A15 Mo3Pt in Pm-3n / HSE06 / V/N 15 A^3/atom; vs experimental value: volume 15.50 Å³/atom (diffraction)
zinc-blende GaN in F-43m / r2SCAN+D3(BJ) / V/N 12 A^3/atom; vs experimental value: GaN (P63mc): volume 11.52 Å³/atom (diffraction)
LaIn4AgS8 in R3m / PET-OMat-S (machine-learned potential) / lowest zone-centre optic mode frequency (negative when imaginary) 27.22 cm-1
Ba₄PoTe₃ in Pm3̄m, No. 221, (001) biaxial strain, ε = +1.6% / PBEsol (remark: without LO-TO splitting) / highest Γ-point phonon frequency 102 cm-1
Cs2GeF2Cl4 in I4/mmm, +2% biaxial strain in the (001) plane / PBEsol / relative permittivity ε_r (electronic contribution, averaged over directions) 2.569 / n_avg (long-wavelength limit, mean over directions) 1.603 / n_e − n_o -0.064
MnS₄Sn in P2/m, No. 10 / MS-PBEl / magnetic moment 0.5 μB per atom
YAl3O6 in R3, +2.25% uniaxial strain along [0001], other dimensions held / r2SCAN / lowest zone-centre optic mode frequency (negative when imaginary) 167.1 cm-1 / relative permittivity ε_r (electronic contribution, averaged over directions) 3.474 / n_avg (long-wavelength limit, mean over directions) 1.864 / n_e − n_o -0.029
CaF₆Re in R3̄, No. 148, (112̄0) biaxial strain, ε_∥ = +2%, ε_⊥ = 0 / HSEsol / calculated bandgap 3.9 eV
Bi₂O₄Sr₃Te₂ in R3̄m, No. 166 / rVV10 / θ_D from the mean sound velocity 209.3 K
rhombohedral barium metatitanate / PBEsol (remark: without LO-TO splitting) / highest Γ-point phonon frequency 512 cm-1; vs experimental value: highest zone-centre phonon 522 cm⁻¹ (single crystal, Raman scattering)
rock-salt PbTe in Fm-3m, +2.4% uniaxial strain along [111] / HSE06 / calculated smallest valence-to-conduction band gap at the same k-point 1.162 eV / energy relative to the unstrained structure 2.631 meV per atom / applied uniaxial stress (σ > 0 for tension) 1.033 GPa; vs experimental value: unstrained PbTe (rocksalt, Fm-3m): smallest direct gap 0.32 eV (300 K, direct)
Cs2Pd2PtSe4 in Fmmm, -1.5% biaxial strain in the (010) plane / HSE06 / calculated smallest valence-to-conduction band gap at the same k-point 2.036 eV
AsBiHf in P4/nmm, No. 129 / TPSS (remark: doubtful: it includes the strain energy of another functional's geometry) / E_f -0.2 eV per atom
ordered Zn₀.₅Cd₀.₅Se₀.₂₅S₀.₅Te₀.₂₅ in Cm, No. 8 / PET-OMat-S (machine-learned potential) / V/N 26 A^3/atom
β-InSe in P63/mmc, -1% uniaxial strain along [1-100] / rVV10 / energy relative to the unstrained structure 0.433 meV per atom / applied uniaxial stress (σ > 0 for tension) -0.443 GPa
ordered MgSi₀.₅Ge₀.₅P₀.₅Sb₁.₅ in P1, No. 1 / HSEsol / V/N 27 A^3/atom
SrCdAgSn2 in I-4m2 / PBEsol (remark: without LO-TO splitting) / highest Γ-point phonon frequency 182 cm-1
Al₂As₇Ga₂In₃ in R3m, No. 160 / PBE0 / calculated smallest valence-to-conduction band gap at the same k-point 1.391 eV
Y2IrCuC in P4/mmm / HSE06 / calculated bandgap 0.0 eV
In2PBi in I-42d / HSE06 / E_f -0.2 eV per atom
Na2YBiTe4 in P2/m, -1% biaxial strain in the (100) plane / r2SCAN / static k value 23
C₄SiTi₂W in P3m1, No. 156 / TM / calculated bandgap 0.0 eV
Sr3Ti2ZrO9 in P-3m1, +1.2% biaxial strain in the (0001) plane / r2SCAN / calculated smallest valence-to-conduction band gap at the same k-point 2.769 eV
AuCsKP in P2₁/m, No. 11, pressurized to 2 GPa / r2SCAN+D4 (remark: without LO-TO splitting) / highest Γ-point phonon frequency 328 cm-1